Simulation summary

At the LDA level, PtS6Se2Sn3 in P3m1 (-2.4% [11-20] uniaxial strain) shows a theoretical band-gap energy of 0.00 eV.
At the HSE06 level, the indium aluminum antimonide In2AlSb3 in P3m1 shows a theoretical band-gap energy of 0.78 eV.
According to HSE06, intermetallic Sc3RhNi2 in P4/mmm has a theoretical band-gap energy of 0.00 eV.
According to DD-r2SCANH, KMgNaS4Si in I222 has a theoretical band-gap energy of 5.56 eV.
At the TM level, B2GaP3 in P3m1 (under biaxial strain of -0.8% in the (0001) plane) shows a theoretical band-gap energy of 0.00 eV.
At the r²SCAN level, intermetallic Zr4AgAu3Zn4 in Imm2 shows a theoretical band-gap energy of 0.00 eV.
At the HSE06 level, SiSn in R-3m (+1% uniaxial strain along [0001]) shows a theoretical band-gap energy of 0.00 eV.
According to HSE06, intermetallic SrMgIn2 in Fm-3m has a theoretical band-gap energy of 0.00 eV.
At the MS2 level, SSnTe7Zr3 in P3m1 (under biaxial strain of -1.2% in the (0001) plane) shows a theoretical band-gap energy of 0.00 eV.
At the HSE06+D3 level, Ga2TeSe in P-6m2 (+1.2% uniaxial strain along [11-20]) shows a theoretical band-gap energy of 0.89 eV. Measurements on GaTe0.5Se0.5 (alloy, monoclinic, C2/m) find a band gap of 1.8 eV (nanostructure, photoluminescence).
According to r2SCAN+rVV10, the calcium nickel fluoride CaNiF6 in R-3 (+1.5% [1-100] uniaxial strain) has a theoretical band-gap energy of 2.31 eV.
According to HSE06, RbAg3Te2 in P-3m1 (+1.6% biaxial strain in the (0001) plane, other dimensions held) has a theoretical band-gap energy of 2.51 eV.